LiAg3Ru2O6 (C2/m): theory against experiment

Volume: calculated: r2SCAN meta-GGA 12.25 Å³/atom; PET-OMat-S (machine-learned potential) 12.63 Å³/atom; GGA-PBEsol 11.97 Å³/atom; GGA-PBE 12.69 Å³/atom | expt.: 12.36 Å³/atom (298 K, diffraction)
Band gap: calculated: GGA-PBEsol 0.00 eV; PBEsol+SOC 0.00 eV; r2SCAN meta-GGA 0.00 eV; DFT-LDA 0.00 eV; r2SCAN+rVV10 0.00 eV; HSE06 hybrid DFT 1.19 eV; PBEsol+DMFT 0.00 eV; GGA-PBE 0.00 eV; BEEF-vdW 0.00 eV | expt.: 0.1 eV (powder, optical conductivity)